First-principles data

1. CuNbO3 in R3c: r2SCAN+U+rVV10 volume 11.1 Å³ per atom [measured: CuNbO3 (C2/m): volume = 13.54 Å³/atom (diffraction)]
2. CrRh₃O₆ in P2/c, no. 13: r2SCAN+U theoretical least direct gap 1.04 eV
3. LuPd2 in Fddd: the learned potential PET-MAD, at its own relaxed structure and not DFT's volume in a learned potential, at its own relaxed structure 17.94 Å³ per atom, formation energy in a learned potential, at its own relaxed structures -0.889 eV per atom, energy above rivals in a learned potential, at its own relaxed structures 84 meV per atom
4. Ga₅AlAs₆ in P6₃cm, no. 185: r2SCAN bulk modulus 73 GPa
5. Mn2SiO4 in Pnma, (100) surface: r2SCAN ionization potential 4.16 eV
6. Y₂Cr₂C₃ in C2/m, no. 12, double counting: fixed, bands: r2scan, kelvin: 600: r2SCAN+DMFT at 600 K with a fixed double counting, paramagnetic paramagnet's gap by DMFT 0.0 eV, mass enhancement by DMFT 1.27, electronic heat capacity coefficient γ by DMFT, per formula unit 7.6 mJ/(mol K²), paramagnet's largest lasting local moment along one axis by DMFT 0.29 μB, largest instantaneous local moment along one axis by DMFT 1.91 μB
7. NbCo2As3 in Pmn21: r2SCAN+rVV10 (remark: the magnetic order is undecided) largest atomic moment 0.42 μB, magnetisation 0.06 T, size of the spin polarisation at Fermi level 23 %, lead of parallel spins over the best other order 0.0 meV per magnetic atom
8. Fe₂Co₅Ga in P4/mmm, no. 123: r2SCAN volume 11.4 Å³ per atom